In the lab, Sr2SiS4 (P21/m) shows an optical gap of 4.35 eV (roughly, the onset of absorption, at an unstated temperature, by diffuse reflectance, on a powder). We ran r²SCAN on Sr2SiS4 (P21/m) and found that its calculated VBM–CBM gap is 3.4 eV.